Calculated properties

hybrid DFT (HSE06) run on CuIn3As2Se2 [P-4m2] finished: calculated band gap = 0.47 eV
r2SCAN+rVV10 run on AlTe [R-3m], -0.75% biaxial strain in the (0001) plane finished: calculated band gap = 1.24 eV
MGGAC run on tin(II) iodide [R-3m] finished: calculated band gap = 2.39 eV [expt.: SnI2 (C2/m): band gap = 2.4 eV]
hybrid DFT (HSE06) run on Hf3SnO8 [I-42m] finished: calculated band gap = 5.59 eV
HISS run on SiGeCl4 [Pmn21], (100) in-plane biaxial strain of +1% finished: calculated band gap = 3.23 eV
evGW0@r2SCAN run on Ba3PtO4 [I4/mmm] finished: calculated band gap = 2.88 eV
DFT (r2SCAN) run on Al5P2AsBi2 [C2] finished: calculated band gap = 1.32 eV
HSE06+D3(BJ) run on tin disulfide [P21/c] finished: calculated band gap = 2.67 eV [expt.: SnS2 (P-3m1): band gap = 2.31 eV]
HSE06+D3(BJ) run on Al2Ga2TeSSe4 [Pm] finished: calculated band gap = 1.46 eV
DFT-PBEsol run on monoclinic ZrO2 [P21/c], at 10 GPa finished: calculated band gap = 4.12 eV [expt.: ZrO2 (monoclinic, P21/c) at ambient pressure: band gap = 5.83 eV (direct)]
HSEsol run on AgLa2Y [P4/mmm] finished: calculated band gap = 0.00 eV
hybrid DFT (HSE06) run on kesterite Ag2ZnSnTe4 finished: calculated band gap = 0.90 eV
hybrid DFT (HSE06) run on Y6AlGaCN [F-43m] finished: calculated band gap = 0.00 eV
r2SCAN+D3(BJ)-ATM run on Ba3Sc2Cu2O5S2 [I4/mmm] finished: calculated band gap = 2.01 eV [expt.: band gap = 3.24 eV (powder, diffuse reflectance)]
DD-RSH-CAM run on B2PAs [P-4m2] finished: calculated band gap = 1.78 eV
PBE0 run on CaMg2H6 [P4/mmm] finished: calculated band gap = 4.15 eV
HSEsol run on Cu2ZnSiO4 [I-4] (remark: doubtful) finished: calculated band gap = 1.21 eV
WC run on InGaSb2 [P3m1] finished: calculated band gap = 0.00 eV [expt.: Ga0.5In0.5Sb (alloy, F-43m): band gap = 0.34 eV]
hybrid DFT (HSE06) run on Sc2HfO5 [C2/c], in the unit cell of Lu2HfO5 finished: calculated band gap = 5.57 eV
HISS run on AgSeO3 [P21/m], +4.5% biaxial strain in the (001) plane finished: calculated band gap = 3.12 eV
GFN1-xTB (tight binding) run on TiSi3C4 [Amm2], uniaxial strain ∥ [010]: +2.25%, transverse dimensions constant finished: calculated band gap = 0.94 eV
r2SCANh run on Mg2Hg2Se3Te [R3m], (11-20) in-plane biaxial strain of -2% finished: calculated band gap = 0.81 eV
HISS run on In4BP2Sb3 [R3m] finished: calculated band gap = 0.00 eV
hybrid DFT (HSE06) run on In2AlGaB2N6 [P1], at 4.5 GPa finished: calculated band gap = 2.91 eV
hybrid DFT (HSE06) run on Ni3SeO5 [R3] (remark: doubtful: the run may have ended in a false, metastable or unconverged electronic or spin state) finished: calculated band gap = 0.33 eV
hybrid DFT (HSE06) run on Zn2Mg2SeTe3 [R3m], -1% uniaxial strain parallel to [11-20] finished: calculated band gap = 2.38 eV
hybrid DFT (HSE06) run on K2BiO3F [I4mm], in the unit cell of K2NbO3F finished: calculated band gap = 1.56 eV
hybrid DFT (HSE06) run on LiSr2NSe [P4/mmm] finished: calculated band gap = 1.11 eV
rVV10 run on TlGaSSe [P63mc] (remark: doubtful: the gap is so narrow that the bands may be crossed or inverted) finished: calculated band gap = 0.04 eV
HISS+SOC run on Sr2Hf3O8 [C2/m], at 3 GPa finished: calculated band gap = 6.79 eV
hybrid DFT (HSE06) run on Ag2GeS2Te [Imm2] finished: calculated band gap = 0.99 eV
DFT (r2SCAN) run on α-quartz silica [P3221], +1% uniaxial strain parallel to [0001] finished: calculated band gap = 6.57 eV [expt.: unstrained SiO2 (hexagonal, P3121): band gap = 8.9 eV (direct)]